GeO4Zr in #141, (001) in-plane biaxial strain of -1% | DFT-HSE06 | calculated smallest direct gap 6.335 eV
red P2Zn, (001) in-plane biaxial strain of +2% | DFT-PBEsol | calculated smallest direct gap 1.253 eV; vs experimental value: unstrained P2Zn (P41212): smallest direct gap 2.46 eV (optical spectra)
Cd2MgS4Zn in #111, with the lattice vectors of MgCd2ZnSe4 | revM11 | calculated smallest direct gap 6.951 eV
rock-salt ClK in #225 | PBE0 | calculated smallest direct gap 7.345 eV; vs experimental value: band gap 8.7 eV